First-principles data

Within PET-OMat-S+D3(BJ) (machine-learned potential), Cd2AsBr (R3m) (on the lattice of Cd2AsI) (remark: without LO-TO splitting) is found to have a top optical phonon of 203 cm⁻¹. cubic cesium lead fluoride ((001) in-plane biaxial strain of +1.5%, no out-of-plane cell relaxation) was studied in DFT-PBE, where its calculated band gap equals 3.03 eV. IrNi3Si8 (R-3m) (+2.4% biaxial strain in the (0001) plane) was studied in DFT-PBE, where its density of states within about 0.4 eV of the Fermi level equals 0.287 states/eV per atom, its energy relative to the unstrained cell equals 13.78 meV/atom and its mean in-plane stress, positive in tension equals 6.526 GPa. Within DFT-PBEsol, a sheet of GeS2 (-0.8% biaxial strain in its plane) is found to have a lowest optical phonon at the zone centre (negative if imaginary) of 119.1 cm⁻¹. IrRhO4 (Cmmm, #65) (-0.8% axial strain in the [001] direction) was studied in MACE-MPA-0 (machine-learned potential), where its volume equals 11.0 Å³ per atom. Al4As3Sb (Pmm2, #25) ((100) in-plane biaxial strain of -2.4%, no out-of-plane cell relaxation) was studied in GFN1-xTB (tight binding), where its lowest optical phonon at the zone centre (negative if imaginary) equals -49.36 cm⁻¹. Cu5Pt (Cmmm, #65) (+2% axial strain in the [001] direction) was studied in MEAM (force field), where its energy relative to the unstrained cell equals 1.127 meV/atom and its uniaxial stress, positive in tension equals 1.508 GPa. Within revPBE, GeSi3 (P3m1, #156) (at 2 GPa) is found to have a volume of 21.0 Å³ per atom. Within DFT-PBE, a sheet of ZrSe2 (remark: without LO-TO splitting) is found to have a top optical phonon of 250 cm⁻¹. SnCrLu (Pnma, #62) was studied in DFT-PBE, where its net moment equals 0.00 μB per atom. Within DFT (LDA), SbNbS4 (Cmmm, #65) is found to have a density of states within about 0.2 eV of the Fermi level of 0.305 states/eV per atom. rock-salt lead(II) sulfide (at 2 GPa) was studied in DFT-r2SCAN, where its lattice constant a equals 5.911 Å, its density equals 7.695 g/cm³, its mean distance to the nearest neighbour equals 2.955 Å, its shortest distance from Pb to its first shell of neighbours equals 2.955 Å, its longest distance from Pb to its first shell of neighbours equals 2.955 Å and its change in volume equals -3.170 %. In the lab, PbS (galena, Fm-3m) at ambient pressure shows a density of 7.57 g/cm³ (X-ray cell). In the lab, PbS (rock salt, Fm-3m) at ambient pressure shows a = 5.935 Å (300 K). InSn2N (P63/mmc, #194) was studied in DFT (LDA), where its energy of formation equals 0.07 eV per atom. cesium silver bismuth bromide (P4/mmm, #123) was studied in DFT-r2SCAN, where its calculated band gap equals 0.00 eV. In experiments on Cs2AgBiBr6 (double perovskite, Fm-3m), the band gap is 2.19 eV. Mg3Cd3SSe5 (P3m1, #156) was studied in DFT-PBEsol, where its hole mass (harmonic mean over directions) equals 0.387 m_e. C54-titanium disilicide (+2.4% (001) biaxial strain) was studied in PET-OMAD-S (machine-learned potential), where its volume equals 14.3 Å³ per atom. Experimentally, unstrained TiSi2 (Fddd) has a volume of 14.14 Å³/atom (diffraction).